DFT results

| Formula | Space group | System | Functional | Remark | Result | experiment |
|---|---|---|---|---|---|---|
| body-centered cubic Rb | - | - | revPBE+D3 | - | a-axis length 5.642 Å | a = 5.59 Å (bcc) |
| galena (PbS) | - | - | SCAN | - | longitudinal velocity of sound 3.65 km/s; transverse speed of sound 2.11 km/s; T_Debye 227 K | longitudinal speed of sound 3460 m/s (NaCl type), transverse speed of sound 1900 m/s (300 K, ultrasonic pulse-echo), Debye temperature 225 K (NaCl type, calorimetric) |
| monoclinic FePS3 | C2/m, monoclinic | - | r2SCAN | - | formation energy from the elements -0.41 eV/atom | - |
| rhombohedral TiF3 | R-3c | - | LAK | - | a-axis length 5.242 Å; c-axis length 13.809 Å | a = 5.44, c = 13.61 Å (VF3 type) |
| cubic NaI | Fm-3m, cubic | - | HSE06+D3 | - | formation energy from the elements -1.46 eV/atom | formation enthalpy -288 kJ/mol, or -1.49 eV/atom (298 K) |
| YCl3 | C2/m | - | PBEsol | - | formation energy from the elements -2.35 eV/atom | formation enthalpy -234.8 kcal/mol, or -2.545 eV/atom (298 K, solution calorimetry) |
| orthorhombic AuLa | Pnma, orthorhombic | - | vdW-DF3-opt2 | - | a-axis length 7.530 Å; b 4.851 Å; c-axis length 5.920 Å | a = 7.605 Å (single crystal, 295 K, single-crystal X-ray diffraction, on the paper's own axes) |
| orthorhombic ZrLa2S5 | Pnma, orthorhombic | - | HSE06 | - | calculated E_gap 1.86 eV | - |
| B2 ScAl | Pm-3m | - | vdW-DF-cx | - | formation energy from the elements -0.47 eV/atom | - |
| hexagonal perovskite Nb4Ba5O15 | - | - | HSE06 | - | calculated E_gap 4.26 eV | band gap 3.8 eV |
| diamond-cubic Ge | Fd-3m | - | revPBE+D3 | - | mean atomic volume 22.9 Å3/atom | volume 22.64 Å³/atom (298 K, diffraction) |
| cubic ZnSe | - | - | PBE | - | a-axis length 5.733 Å | a = 5.67 Å (zincblende, 300 K) |
| cubic CaB6 | Pm-3m, cubic | - | BEEF-vdW | - | C33 430 GPa; C44 40.9 GPa; C66 40.9 GPa | - |
| CsCl-type AlCo | - | - | vdW-DF3-opt2 | - | mean atomic volume 11.4 Å3/atom | - |
| monoclinic NaSb | P21/c, monoclinic | structure from r2SCAN with the rVV10 vdW correction | G0W0@HSE06 | - | calculated lowest direct bandgap 1.38 eV | band gap 0.82 eV |
| trigonal Bi2Cs3I6Cl3 | P-3m1, trigonal | structure from r2SCAN with the rVV10 vdW correction | G0W0@r2SCAN | - | calculated E_gap 3.47 eV | optical gap 2.07 eV |
| monoclinic Mo4Y2O15 | P21/c, monoclinic | - | B3LYP | - | a-axis length 7.079 Å; b 9.641 Å; c-axis length 10.737 Å; unit-cell angle β 104.57 deg | a = 6.811, b = 9.583, c = 10.512 Å (monoclinic, single crystal, 293 K, single-crystal X-ray diffraction, on the paper's own axes) |
| monoclinic NiNaO2 | - | - | BLYP | - | shear modulus (isotropic average) 60.3 GPa; effective isotropic Young modulus Y 150 GPa; orientation-averaged Poisson's ratio 0.243; C11 128 GPa; C12 74.6 GPa; C13 45.0 GPa | - |
| rock-salt TiN | - | - | PBEsol | - | shear modulus (isotropic average) 202 GPa; effective isotropic Young modulus Y 497 GPa; orientation-averaged Poisson's ratio 0.226; C11 648 GPa; C12 129 GPa; C13 129 GPa | shear modulus 210 GPa (polycrystal, 298 K), Young's modulus 340 GPa, Poisson's ratio 0.19 (polycrystal, 298 K), C11 625 GPa (cubic), C12 165 GPa (cubic) |
| orthorhombic GeSe | - | - | HSE06+D3 | D3 may have made this false | a-axis length 10.845 Å; b 3.803 Å; c-axis length 4.505 Å | a = 10.833, b = 3.836, c = 4.395 Å (orthorhombic alpha-GeSe, single crystal, 250.7 K, Pnma setting, single-crystal XRD, on the paper's own axes) |
| zinc-blende GaAs | F-43m | - | r2SCAN | - | bulk modulus B0 72 GPa | bulk modulus 74.8 GPa |
| C15 Ir2Nd | - | - | LDA | - | formation energy from the elements -0.69 eV/atom | formation enthalpy -0.701 eV per atom (give or take 0.016, by direct synthesis calorimetry) |
| LaFe4Sb12 | Im-3 | - | LAK | - | a-axis length 9.514 Å | a = 9.139 Å |
| hexagonal TiBaSi3O9 | P-6c2, hexagonal | - | optB86b-vdW | - | a-axis length 6.660 Å; c-axis length 9.836 Å | a = 6.641, c = 9.76 Å (benitoite) |
| rhombohedral VCl3 | R-3, rhombohedral | - | BEEF-vdW, with its ensemble's spread | - | formation energy from the elements -1.40 eV/atom | formation enthalpy -134 kcal/mol (BiI3 type, 298 K) |
| orthorhombic GeS | Pnma | on the r2SCAN+rVV10 structure | G0W0@r2SCAN | - | calculated E_gap 1.86 eV | band gap 1.65 eV |
| alpha-P4S3 | Pnma | - | revPBE | it relaxed far from the starting structure | calculated E_gap 3.11 eV | - |
| cubic Laves phase Rh2Y | - | - | r2SCAN | - | mean atomic volume 17.6 Å3/atom | volume 17.56 Å³/atom (diffraction) |
| hexagonal GaTi2 | P63/mmc, hexagonal | - | BLYP | - | a-axis length 4.583 Å; c-axis length 5.524 Å | a = 4.514 Å (B8_2 (Ni2In type)) |
| rock-salt CaSe | Fm-3m, cubic | - | revPBE | - | mean atomic volume 27.3 Å3/atom | - |
| AlTa4C3 MAX phase | - | - | rev-vdW-DF2 | - | shear modulus (isotropic average) 151 GPa; effective isotropic Young modulus Y 376 GPa; orientation-averaged Poisson's ratio 0.244; C11 462 GPa; C12 136 GPa; C13 145 GPa | shear modulus 132 GPa (β, 413 MAX phase), Young's modulus 324 GPa (β, 413 MAX phase), Poisson's ratio 0.23 (β) |
| Tl3AsS4 fangite | - | structure from r2SCAN with the rVV10 vdW correction | r2SCANh | - | calculated E_gap 2.24 eV | band gap 1.8 eV |